Calculated properties

compound & symmetry & case & observed & functional & remark & result \\
\hline
Mn2RhGe2 & P-6m2 & - & - & r²SCAN & - & total magnetic moment per atom 0.00 μB/atom \\
Ni₂IrPt₂ intermetallic & I4mm & - & - & r²SCAN & - & site magnetic moment (max.) 0.97 Bohr magnetons; volume magnetization μ_0M 0.00 T; absolute value of the spin polarization at E_F 0.0 %; ferromagnetic stabilization energy relative to the lowest competing magnetic order -18 meV per magnetic atom \\
lithium bismuth chromium oxide (LiBiCr₂O₈) & R3 & - & - & HSE & - & computed energy gap 3.10 eV \\
CsCu4Au6 & P-31m & - & - & GGA-PBE & - & heat of formation 0.04 eV/atom \\
NpOSe & P4/nmm & - & - & PET-OMat, harmonic, on a structure that the potential relaxed and DFT didn't & - & lowest Γ-point optical phonon frequency from a machine-learned potential (negative if imaginary) 69 cm-1; maximum phonon frequency at Γ from a machine-learned interatomic potential (no NAC) 433 cm-1; lowest phonon frequency at cell-doubling wavevectors from a machine-learning potential (negative if imaginary) 39 cm-1; frequency of the most unstable phonon mode with a machine-learned interatomic potential (negative, or 0 if all modes are stable) 0 cm-1; phonon ω_max (MLIP) 469 cm-1; average phonon frequency from a machine-learning interatomic potential 189 cm-1 \\
thallium copper rhodium selenide (TlCuRh₂Se₄) & R3m & - & - & r²SCAN+rVV10 & - & total magnetic moment per atom 0.00 μB/atom \\
ZnSe with a ZnTe content of 33% and arsenic doping of 10^17 cm⁻³, for a growth temperature of 800 °C and an anion share of 0.5 & - & - & - & VASP (PBEsol with hybrid band edges) & in holes, at the solubility limit & log10 of the doping limit in cm⁻³ 15.05 \\
SrBiSbO6 & P312 & - & - & r²SCAN+rVV10 & - & heat of formation -1.84 eV/atom \\
beryllium zirconium telluride (BeZrTe) & I4/mmm & - & - & r²SCAN & the magnetic order is undecided & site magnetic moment (max.) 0.56 Bohr magnetons; volume magnetization μ_0M 0.00 T; absolute value of the spin polarization at E_F 0.0 %; ferromagnetic stabilization energy relative to the lowest competing magnetic order -1 meV per magnetic atom \\
Fe Σ5(210) grain boundary co-doped with B and Zr & - & - & - & VASP (PBEsol) & - & γ_GB -2.10 J/m2; grain boundary segregation energy -2.13 eV per solute; e_GB 1.25 Å \\
rhombohedral GeTe & - & - & GeTe (Fm-3m): volume = 27.27 Å³/atom (diffraction) & r²SCAN+D4 & - & volume 28.0 Å3/atom \\
MgMo₂Ga₄ intermetallic & I4/mmm & - & - & r²SCAN & - & computed energy gap 0.00 eV \\
Al2O3: α-Al2O3 with 1 Ga and 1 O added, and 1 Al removed, structure 37a1af & - & - & - & our DFT code (PBEsol) & - & energy difference ΔE with respect to the starting configuration -0.21 eV \\
threefold-coordinated F in 3 nm HfO₂ on 1.45 nm SiO₂ with a −0.14 V dipole & - & - & - & GGA-PBEsol & - & equivalent SiO₂ thickness 2.13 nm \\
samarium nickel silicide (SmNi₂Si₂) & I4/mmm & (1 0 3) surface plane & - & RPBE & - & E_ads(H) from RPBE -0.31 eV; E_ads(N) from RPBE -0.63 eV; RPBE adsorption energy of H relative to that of N 0.32 eV \\
ruthenium iridium boride (Ru₅Ir₃B₄) & R3m & - & - & r²SCAN & - & heat of formation -0.20 eV/atom \\
cesium potassium iodide (CsKI₂) & Fm3̄m & - & - & r²SCAN+rVV10 & - & heat of formation -1.71 eV/atom \\
Y₂B₂Cl & P6̄m2 & - & - & r²SCAN & - & volume 15.7 Å3/atom \\
ThPt₂ intermetallic & I4/mmm & - & - & r²SCAN & - & heat of formation -1.33 eV/atom \\
TiOBr₂ & Imm2 & - & - & r²SCAN+rVV10 & - & volume 21.9 Å3/atom \\
RaTaAsO5 & Pnma & - & - & r²SCAN & - & total magnetic moment per atom 0.00 μB/atom \\
Pb₂ZnTeO₆ & R3̄ & - & - & r²SCAN & - & volume 12.9 Å3/atom \\
NaMgSbO₄ & Pc & - & - & r²SCAN & - & total magnetic moment per atom 0.00 μB/atom \\
ZrBr & R-3m & - & - & r²SCAN+rVV10 & - & barrier height for layer gliding 1.03 meV/Å^2 \\